First-principles data

[SevenNet-0 (machine-learned potential)] Cu4PbSiS4Se2 [Cm, monoclinic], -2.4% biaxial strain parallel to (001): E(ε) − E(0) = 5.756 meV atom⁻¹, average in-plane normal stress (+ tensile, − compressive) = -1.878 GPa
[DFT-HSE06] V5Al2C3 [R-3m, rhombohedral], strained +4.5% in shear between [1-100] and [11-20]: electronic density of states near the Fermi level (within about 0.2 eV) = 0.364 states/eV per atom, E(ε) − E(0) = 10.77 meV atom⁻¹, shear stress τ = 6.832 GPa
[PET-OMat-S (machine-learned potential)] Nb2Mn4GeSi [P4/mmm, tetragonal]: volume = 13.2 A^3/atom
[HSE06+D3] C2H7N3O2 [P-1, triclinic], under 4 GPa pressure: calculated lowest direct bandgap = 5.006 eV
[MACE-MPA-0 (machine-learned potential)] KRhGeS4 [Imma, orthorhombic]: frequency of the lowest Γ-point optical mode (negative values denote imaginary frequencies) = -112.4 1/cm
[GFN1-xTB (tight binding)] brookite titanium dioxide [Pbca, orthorhombic], under uniaxial strain of +1.5% in the [100] direction: volume = 9.7 A^3/atom; vs lab value: unstrained TiO2 (Pbca): volume 10.72 Å³/atom (diffraction)
[OFR2] Hf12Te3S [P1]: calculated bandgap = 0.00 eV
[r²SCAN+D3(BJ)] BiInS3 [Cmc21]: calculated lowest direct bandgap = 2.026 eV; vs lab value: BiInS3 (Pnma): band gap 1.3 eV (film, 500 nm, optical absorption)
[PET-OMat-S (machine-learned potential)] Hf2AlSi2 [Immm, orthorhombic]: volume = 16.9 A^3/atom
[GAM] Ag6In2SnSb [P-6m2, hexagonal]: electronic density of states near the Fermi level (within about 0.2 eV) = 0.387 states/eV per atom
[DFT-PBEsol] Sn2BiScSe2S3 [Cm], +1.2% biaxial strain in the (001) plane: volume = 25.9 A^3/atom
[N12] W2Co3PtNi2 [Pmm2, orthorhombic], under uniaxial strain of -0.75% in the [001] direction: volume = 12.0 A^3/atom
[EAM (force field)] AlW4Mo5 [P4/mmm]: C44 = 107.5 GPa, Hill-averaged Poisson ratio = 0.297, longitudinal acoustic velocity (polycrystalline average) = 5.509 km s⁻¹, aggregate shear-wave velocity V_S = 2.962 km s⁻¹, Debye temperature (elastic) = 390.9 K
[PBEsol+D3(BJ)-ATM] CaOF [C2/m, monoclinic], +1.2% biaxial strain parallel to (001): calculated lowest direct bandgap = 4.085 eV
[MS-B86bl] osmium tetroxide (OsO4) [I-42m, tetragonal]: calculated lowest direct bandgap = 3.738 eV
[revPBE0] ST12 germanium, +3% biaxial strain parallel to (100): calculated bandgap = 1.31 eV